We ran HSE06 on Rb2SiP4O13 (P-1, no. 2) and found that its electronic permittivity is 2.35, its refractive index is 1.53, its birefringence is 0.022, its reflectance below the gap is 0.044 and its electronic polarisability is 20.7 Å³ per formula unit.
When weberite-type Sm3TaO7 (C2221, no. 20) is calculated with r2SCAN, the electronic permittivity is 4.31, the ionic permittivity is 18.8, the refractive index is 2.08, the birefringence is 0.039, the reflectance below the gap is 0.122 and the electronic polarisability is 19.5 Å³ per formula unit.
When Sr2Ta2O7 (Fd-3m, no. 227) is calculated with HSE06, the electronic permittivity is 4.22, the refractive index is 2.05, the birefringence is 0.000, the reflectance below the gap is 0.119 and the electronic polarisability is 18.6 Å³ per formula unit.
We ran HSE06 on AgMgRhF6 (P-31c) and found that its electronic permittivity is 2.49, its refractive index is 1.58, its birefringence is 0.035, its reflectance below the gap is 0.050 and its electronic polarisability is 9.88 Å³ per formula unit.
When rutile MnF2 (P42/mnm) is calculated with r2SCAN+U and HSE06, the electronic permittivity is 2.28, the ionic permittivity is 5.04, the refractive index is 1.51, the birefringence is 0.028, the reflectance below the gap is 0.041 and the electronic polarisability is 2.83 Å³ per formula unit. Experimentally, MnF2 (P42/mnm) has an electronic permittivity of 2.25 (rutile, single crystal, along c, infrared reflectivity), a refractive index of 1.476 (rutile, single crystal) and a size of the birefringence of 0.029 (at 632 nm).
When Ga2SeS2 (I41md, no. 109) is calculated with r2SCAN and r2SCAN+rVV10, the electronic permittivity is 5.10, the ionic permittivity is 2.54, the refractive index is 2.26, the birefringence is 0.068, the reflectance below the gap is 0.149 and the electronic polarisability is 16.8 Å³ per formula unit.
When MgCuP (Pnma, no. 62) is calculated with r2SCAN, the electronic permittivity is 13.3, the ionic permittivity is 8.44, the refractive index is 3.65, the birefringence is 0.095, the reflectance below the gap is 0.325 and the electronic polarisability is 8.45 Å³ per formula unit.
When Sm2ThS5 (Pnma, no. 62) is calculated with r2SCAN, the electronic permittivity is 7.38, the ionic permittivity is 12.9, the refractive index is 2.72, the birefringence is 0.034, the reflectance below the gap is 0.213 and the electronic polarisability is 30.0 Å³ per formula unit.
When GdCu2O4 (C2/c, no. 15) is calculated with r2SCAN and HSE06, the electronic permittivity is 5.89, the ionic permittivity is 6.61, the refractive index is 2.43, the birefringence is 0.546, the reflectance below the gap is 0.173 and the electronic polarisability is 11.5 Å³ per formula unit.
We ran HSE06 on NpO2 (Fm-3m) and found that its electronic permittivity is 5.10, its refractive index is 2.26, its birefringence is 0.000, its reflectance below the gap is 0.149 and its electronic polarisability is 5.52 Å³ per formula unit.
When NaInSi2O6 (C2/c) is calculated with r2SCAN, the electronic permittivity is 2.87, the ionic permittivity is 4.45, the refractive index is 1.69, the birefringence is 0.005, the reflectance below the gap is 0.066 and the electronic polarisability is 10.7 Å³ per formula unit. Experiment gives it a refractive index of 1.693 (at 589 nm, petrographic microscope).
When ZnGa2S4 (P-42m) is calculated with r2SCAN, the electronic permittivity is 5.55, the ionic permittivity is 3.31, the refractive index is 2.36, the birefringence is 0.022, the reflectance below the gap is 0.163 and the electronic polarisability is 20.9 Å³ per formula unit.
We ran r2SCAN and r2SCAN+rVV10 on ZnAlSbTe (R3m, no. 160) and found that its electronic permittivity is 9.02, its ionic permittivity is 2.03, its refractive index is 3.00, its birefringence is 0.033, its reflectance below the gap is 0.250 and its electronic polarisability is 19.9 Å³ per formula unit.
We ran HSE06 on In2AlAs3 (I-4m2) and found that its electronic permittivity is 10.1, its refractive index is 3.17, its birefringence is 0.010, its reflectance below the gap is 0.271 and its electronic polarisability is 28.2 Å³ per formula unit.
When PtS2 (R-3m) is calculated with r2SCAN and r2SCAN+rVV10, the electronic permittivity is 9.45, the ionic permittivity is 0.78, the refractive index is 3.07, the birefringence is 1.464, the reflectance below the gap is 0.259 and the electronic polarisability is 11.7 Å³ per formula unit.
When Pd(SO4)2 (C2/m, no. 12) is calculated with HSE06, the electronic permittivity is 3.77, the refractive index is 1.94, the birefringence is 0.790, the reflectance below the gap is 0.102 and the electronic polarisability is 16.1 Å³ per formula unit.